Computed values

* tetragonal Co3Pt5 in P4/mmm: MEAM (force field) lowest optical phonon at the zone centre (negative if imaginary) 53.33 cm⁻¹
* tetragonal La2Au2Ga in P4/mbm, (100) face, 11.8-Å-thick slab: r2SCAN+SOC calculated band gap 0.00 eV
* GaAl3P2As2 in Cmm2, Ge substituting for Ga, 1 in 4: PET-OMat-S (machine-learned potential) substitution energy 1.02 eV
* CoC4N2H4Cl2, neutral vacant C site (Va_C) in a sheet, calculated in a cell of 26 atoms: PBEsol (remark: doubtful: the moment doesn't fit the electron count, so bands are partly filled on this k-mesh) net spin moment of the cell 3.333 μB, largest spin moment on one atom 1.383 μB
* tetragonal Sr2TaO4 in I4/mmm, (100) face, 8.0-Å-thick slab: r2SCAN+D3(BJ)-ATM calculated band gap 0.00 eV
* orthorhombic Ca2Pt2Sn in Immm: HSE06 calculated band gap 0.00 eV
* tetragonal CaY5Ru4 in P4/mmm, (101) face, 10.0-Å-thick slab: HSE06 density of states within about 0.2 eV of the Fermi level 0.533 states/eV per atom
* tetragonal Zr3RuRh2 in P4/mmm, substitutional Mn on the Ru site (Mn_Ru), 1 out of 4: HSEsol density of states within about 0.4 eV of the Fermi level 0.573 states/eV per atom
* tetragonal Ba2FeNbO6 in P4/mmm, neutral vacant Fe site (Va_Fe), 40-atom cell, chemical potentials of the pure elements: HSE06 (remark: not the ground state; doubtful: it includes the strain energy of another functional's geometry) defect formation energy 5.75 eV
* tetragonal ZrPd2Ag in P4/mmm: HSE06 calculated band gap 0.00 eV
* Ti4PdZn in P4/mmm: PBEsol volume 15.6 Å³ per atom
* monoclinic CoCuAl in P2_1/m: PBEsol bulk modulus 157 GPa
* rh-In2O3: r2SCAN+rVV10 volume 12.6 Å³ per atom [experiment: volume = 12.61 Å³/atom (diffraction)]
* Sc8BiSb5 in I-4, Pb substituting for Sb (site 1 of 2), 1 in 10: TM (remark: doubtful: it includes the strain energy of another functional's geometry) substitution energy 1.21 eV
* cubic Sc7In in Fm-3m, substitutional Hf on the Sc site (Hf_Sc) (next to 2 In and 10 Sc), 1 out of 28: r2SCAN-L (remark: doubtful: it includes the strain energy of another functional's geometry) substitution energy 0.25 eV
* TaV3Ga2C2 in P3m1, Fe substituting for V (site 1 of 3), 16.7% Fe: PBEsol+SOC (remark: doubtful) net spin moment of the cell 1.66 μB
* cubic BaLa2O4 in Fd-3m, substitutional Sr on the Ba site (Sr_Ba), 1 out of 4: PBEsol calculated widest gap near the Fermi level 3.534 eV, calculated gap between filled and empty levels 3.534 eV
* SrPtZn in P-6m2, (11-20) surface, 8.6 Å film: HSE12s+SOC (remark: doubtful) density of states within about 0.2 eV of the Fermi level 0.426 states/eV per atom
* monoclinic IrPt3Ge4 in Pm: r2SCAN-L density of states within about 0.4 eV of the Fermi level 0.272 states/eV per atom
* rhombohedral CoAg2Al2 in R3m, (11-20) face, 4.2-Å-thick slab: HSE06 net moment 0.37 μB per atom
* HfRuSb in F-43m: PBEsol energy of formation -0.51 eV per atom
* L12 TiRh3: LDA density of states within about 0.4 eV of the Fermi level 0.917 states/eV per atom
* monoclinic InMnI3 in C2/m: PBEsol (remark: not the ground state) transverse speed of sound in a polycrystal 1.027 km/s, elastic Debye temperature 101.8 K
* trigonal TaPt3Se8 in P-3m1, neutral Pt on the Se site (Pt_Se) (site 1 of 4), 36-atom cell, chemical potentials of the pure elements: r2SCAN+D3(BJ) defect formation energy 1.76 eV
* 6R-TaSe2, substitutional Te on the Se site (Te_Se) (site 1 of 4), 1 out of 16: optB88-vdW (remark: doubtful: the cells may differ in a second way, such as a distortion that only some of them made, so their differences needn't come from the stated change) density of states within about 0.4 eV of the Fermi level 0.531 states/eV per atom
* hexagonal Ca5Mg in P-6m2, substitutional Ag on the Mg site (Ag_Mg), 1 out of 4: mBEEF density of states within about 0.4 eV of the Fermi level 1.027 states/eV per atom
* rhombohedral CuFeSb in R3m, (11-20) face, 4.1-Å-thick slab: r²SCAN work function 4.51 eV
* rhombohedral Mo3PtSeS3Te4 in R3m: HSE06 density of states within about 0.4 eV of the Fermi level 0.197 states/eV per atom
* tetragonal Ir3Rh5 in P4/mmm, (110) face, 9.5-Å-thick slab: HSE06 work function 5.40 eV
* orthorhombic TaVO5 in Pnma: MS0 (remark: doubtful: it includes the strain energy of another functional's geometry) energy of formation -2.75 eV per atom
* thortveitite-type Sc2Si2O7, substitutional Ru on the Si site (Ru_Si), 1 out of 8: optB86b-vdW (remark: doubtful: it includes the strain energy of another functional's geometry) substitution energy 7.33 eV
* cubic TiNi5 in F-43m: LDA energy of formation -0.26 eV per atom